tetragonal BaCaZr$_2$O$_6$ [P4/mmm, #123]
functional: GGA-PBEsol
mean atomic volume: 14.2 A^3/atom

zinc-blende GaN [F-43m], at 4 GPa
functional: GGA-PBEsol
mean atomic volume: 11.1 A^3/atom
lab value: GaN (P63mc) at ambient pressure: volume = 11.52 Å³/atom (diffraction)

tetragonal ZrMn$_4$Al$_8$ [I4/mmm, #139]
functional: BLYP
mean atomic volume: 14.8 A^3/atom

orthorhombic NaCuHfSe$_3$ [Pnma, #62], +1.2% uniaxial strain parallel to [001]
functional: PET-OMat-S (machine-learned potential)
mean atomic volume: 22.7 A^3/atom
lab value: unstrained NaCuHfSe3 (Pnma): volume = 22.00 Å³/atom (diffraction)

triclinic PbFeMoO$_5$ [P-1, #2]
functional: PBE+U
mean atomic volume: 18.2 A^3/atom

tetragonal MgO (magnesium oxide) [P4$_2$/mnm, #136]
functional: SevenNet-l3i5+D3(BJ) (machine-learned potential)
mean atomic volume: 12.4 A^3/atom
lab value: MgO (Fm-3m): volume = 9.33 Å³/atom (diffraction)

orthorhombic PbSrRu$_2$O$_6$ [Imm2, #44]
functional: GGA-PBE
mean atomic volume: 12.6 A^3/atom

orthorhombic Ta$_3$NbO$_{10}$ [Pmm2, #25]
functional: GGA-PBE
mean atomic volume: 12.7 A^3/atom